Simulation summary

Crystal & Symmetry & System & Method & Remark & Result & experiment \\
\hline
HfFeCd4 & F-43m & - & mBEEF & not the ground state & E_f 0.33 eV atom⁻¹ & - \\
Pd & Im-3m, no. 229 & - & SevenNet-l3i5 (machine-learned potential) & - & average volume per atom 15.6 Å³/atom & Pd (Fm-3m): volume 14.71 Å³/atom (diffraction) \\
Ca3Ir2O6 & R-3c & - & MACE-MPA-0 (machine-learned potential) & - & average volume per atom 12.8 Å³/atom & - \\
AlBaGeH & P3m1, no. 156 & +1.5% [0001] uniaxial strain, lateral dimensions fixed & TASK & - & direction-averaged hole mass m_h (harmonic mean) 0.888 m_e & - \\
AgAlBaF6 & P312, no. 149 & - & HSE06+BSE & - & E_B of the lowest-lying direct exciton 2.450 eV; reflectance at 589 nm 4.419 %; n at 589 nm 1.532 & - \\
Kr & Im-3m & at 2 GPa & HSE06+BSE & - & E_B of the lowest-lying direct exciton 1.227 eV; lowest bright exciton energy 7.607 eV; refractive index at 589 nm including excitonic effects 1.622 & Kr (solid, Fm-3m) at ambient pressure: exciton binding energy 1.5 eV (Frenkel exciton ground state), refractive index 1.367 (at 589 nm, 67 K) \\
Y4CoCuS2 & Amm2 & -3% biaxial strain in the (001) plane & SevenNet-0 (machine-learned potential) & - & strain energy 17.36 meV/atom; mean in-plane stress σ_∥ (positive = tensile) -4.710 GPa & - \\
As2Ba2Hg & Cmc21, no. 36 & - & PET-OMat-S (machine-learned potential) & - & lowest optical phonon frequency at Γ (imaginary shown as negative) 34.51 cm⁻¹ & - \\
C10H8ClP3 & P-1, no. 2 & - & DFT (LDA) & - & direction-averaged hole mass m_h (harmonic mean) 1.883 m_e & - \\
C10H4Br2N4S4 & P21/c, no. 14 & - & rVV10 & without LO-TO splitting & highest phonon wavenumber at q = 0 (without LO–TO splitting) 3140 cm⁻¹ & - \\
O3SrZr & Pnma, no. 62 & - & PBE0 & - & calculated band gap 6.09 eV & - \\
O & P42/mnm, no. 136 & at 6 gigapascals & HSE06+D3 & - & net spin moment 1.00 μB/atom & - \\
AgAu6Nb & C2/m, no. 12 & -3.6% axial strain in the [001] direction & PET-MAD-S 1.6 (machine-learned potential) & - & strain energy 3.225 meV/atom; applied uniaxial stress (σ > 0 for tension) -1.515 GPa & - \\
CGaMnV & P-3m1, no. 164 & - & DFT (LDA) & - & net spin moment 0.47 μB/atom & - \\
In2SeSn & Pmm2, no. 25 & - & M06-2X & - & calculated band gap 2.11 eV & - \\
Ag2As2CaLi2 & R-3m, no. 166 & - & PET-MAD-S 1.6 (machine-learned potential) & without LO-TO splitting & highest phonon wavenumber at q = 0 (without LO–TO splitting) 361 cm⁻¹ & - \\
Mn2RuGaN & P4/mmm & - & PET-OMat-S (machine-learned potential) & - & VRH shear modulus G 88.02 GPa; isotropic Young's modulus in the Voigt–Reuss–Hill (VRH) scheme 224.4 GPa; elastic tensor component C11 292.3 GPa; elastic tensor component C12 113.3 GPa; elastic tensor component C13 90.55 GPa; elastic tensor component C33 318.4 GPa & - \\
Ge5NiRu4 & C2/m, no. 12 & - & DFT (LDA) & - & density of states N(E) averaged over approximately E_F ± 0.2 eV 0.638 states/eV per atom & - \\
Sn5Si3 & P-4m2 & +3.38% shear strain between [110] and [001] & revTPSS & - & density of states N(E) averaged over approximately E_F ± 0.2 eV 0.127 states/eV per atom & - \\
C12H12N2Te2 & P-1, no. 2 & at 2 gigapascals & HSE06+D3 & - & longest C–neighbour distance in the first coordination sphere 1.486 Å; volumetric change -12.74 % & - \\
Al2In2P3Sb & R3m, no. 160 & under biaxial strain of -3% in the (11-20) plane & DFT (LDA) & - & calculated band gap 0.00 eV & - \\
Bi2GeHg & I-42d, no. 122 & +0.8% axial strain in the [110] direction & DFT (r2SCAN) & - & density of states N(E) averaged over approximately E_F ± 0.2 eV 0.148 states/eV per atom; strain energy 0.245 meV/atom; applied uniaxial stress (σ > 0 for tension) 0.305 GPa & - \\
ordered Sc2Se1.5Te1.5 & R-3m, no. 166 & under biaxial strain of -1.5% in the (0001) plane & HSE06+D3 & - & calculated E_g^dir 1.839 eV; strain energy 4.269 meV/atom; mean in-plane stress σ_∥ (positive = tensile) -1.636 GPa & - \\
Ag2S2Se2SiZn & C2, no. 5 & - & DFT (r2SCAN) & - & E_f -0.51 eV atom⁻¹ & - \\
Nb2PtSe6 & C2/m, no. 12 & - & HLE17 & - & density of states N(E) averaged over approximately E_F ± 0.2 eV 0.171 states/eV per atom & - \\
NbPt3 & Pmmn & +1% biaxial strain in the (001) plane, other dimensions held & PET-OMAD-S (machine-learned potential) & - & strain energy 5.391 meV/atom; mean in-plane stress σ_∥ (positive = tensile) 5.478 GPa & - \\
Al3Au5 & Cmmm, no. 65 & - & SG4 & - & calculated band gap 0.00 eV & - \\
B4FePd3 & Pmm2, no. 25 & - & MACE-MPA-0 (machine-learned potential) & - & VRH shear modulus G 73.24 GPa; isotropic Young's modulus in the Voigt–Reuss–Hill (VRH) scheme 197.7 GPa; ν_H 0.350; polycrystalline longitudinal sound velocity 6.015 km/s; transverse sound velocity v_t of the polycrystalline aggregate 2.892 km/s; elastic-constant Debye temperature T_D 450.6 K & - \\
F3LiNa2O3W & R3, no. 146 & - & hybrid DFT (HSE06) & - & electron effective mass m* 2.82 m_e & - \\
AsGa4N2P & Cm, no. 8 & - & hybrid DFT (HSE06) & doubtful: it includes the strain energy of another functional's geometry & E_f -0.18 eV atom⁻¹ & - \\
Au2Mg2Si2Sr & R-3m, no. 166 & - & DFT (r2SCAN) & - & average volume per atom 20.7 Å³/atom & - \\
CoCuSe4Sn & Imma, no. 74 & under biaxial strain of +1% in the (001) plane & hybrid DFT (HSE06) & - & average volume per atom 21.1 Å³/atom & - \\